At the DFT-HSE06 level, C₁₈H₂₀MnN₄O₆S₂ (space group P1̄, triclinic) shows a theoretical lowest direct bandgap of 2.28 eV. According to DFT-r2SCAN, Ni₄SiB (space group Pnma, orthorhombic) has a DOS at the Fermi level of 0.49 per eV per atom. At the DFT-r2SCAN level, ScZrAu (space group Pnma, orthorhombic) shows an interband imaginary permittivity ε″ at 0.5 eV of 44, an interband imaginary permittivity ε″ at 0.75 eV of 42, an interband imaginary permittivity ε″ at 1 eV of 39, an interband imaginary permittivity ε″ at 1.25 eV of 33, an interband imaginary permittivity ε″ at 1.5 eV of 27 and an interband imaginary permittivity ε″ at 2 eV of 17. At the DFT-r2SCAN level, V₄SiC₂P (space group P6̄m2, hexagonal) shows a reflectance (λ = 450 nm) of 44 %, a reflectance (λ = 550 nm) of 50 %, a reflectance (λ = 633 nm) of 55 % and a reflectance (λ = 650 nm) of 56 %. At the DFT-r2SCAN level, Rh₂CuZn₃ (space group P4/mmm, tetragonal) shows a L* value of 81, a CIE 1976 a* coordinate of -1, a yellowness (b*) of 3 and a chroma C* of 3. At the r2SCAN+U shifted to the HSE06 gap level, MnIn2CrO6 (space group P1) shows an optical absorption edge at 1 μm⁻¹ (direct transitions only) of 2.85 eV, a theoretical absorption onset relative to the band gap of 0.28 eV, an optical absorption edge at 10 μm⁻¹ (direct transitions only) of 3.25 eV, a direct absorption coefficient at 589 nm of 0.00 per μm and an ideal solar cell efficiency η (thickness L = 0.5 μm, direct absorption) of 5.9 %. At the DFT-r2SCAN level, CsK(H₆TeO₆)(SO₄) (space group P2₁/c, monoclinic) shows an absolute value of the nuclear quadrupole coupling constant of potassium of 2.29 MHz, a highest zero-field quadrupole resonance frequency of the K nuclei of 1.19 MHz, a Vzz at the Te nucleus of -2.44 ×10²¹ V/m², a tellurium electric field gradient (EFG) asymmetry parameter of 0.84, a Vzz at the S nucleus of 0.59 ×10²¹ V/m² and a sulfur electric field gradient (EFG) asymmetry parameter of 0.92. According to DFT-r2SCAN, La₂Ir₄InGe₃ (space group P4̄m2, tetragonal) has a reflectance (λ = 450 nm) of 44 %, a reflectance (λ = 550 nm) of 50 %, a reflectance (λ = 633 nm) of 49 % and a reflectance (λ = 650 nm) of 49 %. At the r2SCAN+rVV10 level, ordered Rb₀.₅Li₁.₅Te (space group C2/m, monoclinic) shows a me* (DOS) of 4.1 m0, a NC (300 K) of 2.1e+20 per cm³, an energy separation between the two lowest conduction bands of 0.53 eV, an effective mass of a hole (m*h) of 1.1 m0, an effective hole mass for density of states calculations of 3.7 m0 and an effective density of states for holes at T = 300 K of 1.8e+20 per cm³. At the DFT-r2SCAN level, La₂MgAlO₆ (space group R3̄, rhombohedral) shows a Vzz at the O nucleus of 1.66 ×10²¹ V/m², an oxygen electric field gradient (EFG) asymmetry parameter of 0.32, an absolute value of the nuclear quadrupole coupling constant of oxygen of 1.03 MHz and a highest zero-field quadrupole resonance frequency of the O nuclei of 0.302 MHz. According to r2SCAN+rVV10, Sc2In3UTe6 (space group C2/m) has a Sc magnetic moment of 0.04 μ_B and a U magnetic moment of 2.70 μ_B. According to r2SCAN+rVV10, Cs₂Se₃S₂ (space group C2/m, monoclinic) has a Fermi-level DOS projected onto Se 4p orbitals (per eV per Se atom) of 0.089 and a Fermi-level DOS projected onto S 3p orbitals (per eV per S atom) of 0.048. According to r2SCAN+rVV10, Cr₂GeTe₆ (space group P3̄1m, trigonal) has a DOS at the Fermi level of 0.47 per eV per atom. At the r2SCAN+U level, rubidium ferrate(VI) (Rb₂FeO₄) (space group Pnma, orthorhombic) shows a total magnetic moment per atom of 0.00 Bohr magnetons per atom. At the DFT-r2SCAN level, SrZnSn (space group P6₃/mmc, hexagonal) shows a reflectance (λ = 450 nm) of 38 %, a reflectance (λ = 550 nm) of 54 %, a reflectance (λ = 633 nm) of 57 % and a reflectance (λ = 650 nm) of 58 %. According to DFT-r2SCAN, Au₈Sn₃Bi₃ (space group C2/m, monoclinic) has a Bi 6s electron count per atom (filled states) of 1.9, a mean energy of the filled bismuth 6s states measured from the Fermi level of -11.09 eV, a Bi 6p electron count per atom (filled states) of 3.2 and a mean energy of the filled bismuth 6p states measured from the Fermi level of -3.35 eV. In experiments on ZrIr (Pm-3m), the volume is 18.26 Å³/atom (diffraction). At the DFT-r2SCAN level, ZrIr (space group P21/m) shows an average volume per atom of 18.1 Å³ per atom. At the r2SCAN+U level, Na₃PuO₄ (space group Cmmm, orthorhombic) shows a highest spin moment in any atom-centred sphere of 2.70 μ_B. At the DFT-r2SCAN level, Cs3Na2LaF9 (space group P-3m1) shows an ωp of 0.68 eV, a Fermi-surface rms average of vF of 0.84 ×10⁵ m/s, a ρ0 × λ of 97.8 ×10⁻¹⁶ Ω m², a minimum unscreened plasma frequency of 0.12 eV, a maximum Drude plasma frequency of 0.83 eV and a figure of merit ρλ along the optimal transport axis of 66.5 ×10⁻¹⁶ Ω m². According to DFT-r2SCAN, Y₃CoGa₃Ge₂ (space group P6̄2m, hexagonal) (remark: metallic, and in good metals electrons carry most of the heat) has a Pugh's ratio B/G of 1.37, a speed of sound (longitudinal) of 5.13 km s⁻¹, a shear-wave speed cs of 3.12 km s⁻¹, an average sound velocity of 3.45 km s⁻¹, a T_Debye of 384 K and a glass limit of κ_lat of 0.89 W/mK. According to r2SCAN+rVV10, scandium oxide fluoride (ScOF) (space group Pmmn, orthorhombic) has an E_hull of 63 meV atom⁻¹, a cohesive energy of 6.72 eV atom⁻¹ and a calculated density of 3.86 g/cc. At the DFT-r2SCAN level, LaY2Ag6 (space group P6/mmm) shows an average volume per atom of 22.8 Å³ per atom. According to DFT-r2SCAN, GdYbRh₂B₂N₂ (space group P4mm, tetragonal) has a B–N nearest-neighbor distance of 1.44 Å, a Rh–B nearest-neighbor distance of 2.19 Å, an Yb–N nearest-neighbor distance of 2.30 Å and a Gd–N nearest-neighbor distance of 2.32 Å. According to DFT-r2SCAN, Ca₂PdSi (space group P2₁/m, monoclinic) has a mean net atomic charge of Ca from Bader analysis of 1.36 e, a mean net atomic charge of Pd from Bader analysis of -1.53 e and a mean net atomic charge of Si from Bader analysis of -1.19 e.